1. Be2SiO4 (I-4, no. 82): r²SCAN computed Eg (direct) 7.19 eV; vs lab value: Be2SiO4 (R-3): band gap 8.5 eV (single crystal, 300 K, estimate from VUV reflection and luminescence excitation spectra)